DFT results

chalcopyrite ZnGeAs₂ / r²SCAN / isotropic Poisson's ratio: 0.241 / elastic constant C11: 111 GPa / elastic constant C12: 49.5 GPa / elastic constant C13: 50.6 GPa / elastic constant C44: 57.0 GPa / elastic constant C66: 55.8 GPa
rock-salt MnO (Fm-3m) / RPBE (remark: in its own antiferromagnetic order) / net moment: 0.00 μB per atom
3C-SiC (F4̄3m) / BLYP / bulk modulus: 198 GPa [measured: bulk modulus 211 GPa (β (3C), 298 K, from elastic constants)]
LaCoGe3 (I4mm) / GGA-PBE / lattice constant a: 4.366 Å / lattice constant c: 9.934 Å [measured: a = 4.35, c = 9.868 Å (diffraction)]
hcp Os / SCAN / isotropic shear modulus: 301 GPa / isotropic Young's modulus: 742 GPa / isotropic Poisson's ratio: 0.234 / elastic constant C11: 843 GPa / elastic constant C12: 259 GPa / elastic constant C13: 261 GPa [measured: shear modulus 275.2 GPa (single crystal, Hill average of measured single-crystal constants), Young's modulus 675.2 GPa (single crystal, Hill average of measured single-crystal constants), Poisson's ratio 0.253 (A3 (hcp)), C11 749.5 GPa (single crystal, 300 K), C12 229.9 GPa (single crystal, 300 K), C13 217.8 GPa (single crystal, 300 K)]
Ag₂MoI₄O₁₄ (C2/c) / rVV10 / lattice constant a: 12.487 Å / lattice constant b: 5.751 Å / lattice constant c: 17.608 Å / cell angle β: 98.67 degrees
Na2ZnGe2Se6 (I4/mcm), on the r2SCAN+rVV10 structure / G0W0 from HSE06 / computed least direct gap: 3.17 eV
NaBO₂ (R3̄c) / revPBE+D3 / lattice constant a: 11.989 Å / lattice constant c: 6.309 Å [measured: a = 11.925, c = 6.439 Å (X-ray diffraction)]
Mn₃B₄ (Immm) / GGA-PBEsol / volume: 7.7 Å³ per atom [measured: volume 8.24 Å³/atom (diffraction)]
senarmontite (Sb₂O₃) / GGA-PBEsol / lattice constant a: 11.065 Å [measured: a = 11.152 Å (senarmontite, cubic, 299 K)]
α-As2Te3 (C2/m) / HSEsol / computed band gap: 0.73 eV [measured: band gap 1.0 eV (monoclinic, 0 K)]
spinel Sn₃N₄ / r2SCAN+D4 / computed least direct gap: 1.00 eV [measured: band gap 1.55 eV (γ, spinel)]
CaTiSiO₅ (C2/c) / GGA-PBEsol / energy of formation: -3.13 eV per atom [measured: CaTiSiO5 (sphene): formation enthalpy -2598.7 kJ/mol (298 K)]
LBO (LiB₃O₅) / r²SCAN / computed band gap: 7.16 eV [measured: band gap 7.75 eV (298 K, direct)]
rock-salt CaSe (Fm3̄m) / r2SCAN+D3 / isotropic shear modulus: 37.7 GPa / isotropic Young's modulus: 91.9 GPa / isotropic Poisson's ratio: 0.217 / elastic constant C11: 125 GPa / elastic constant C12: 18.9 GPa / elastic constant C13: 18.9 GPa
CdMoTeO6 (P-421m) / B3LYP / energy of formation: -1.59 eV per atom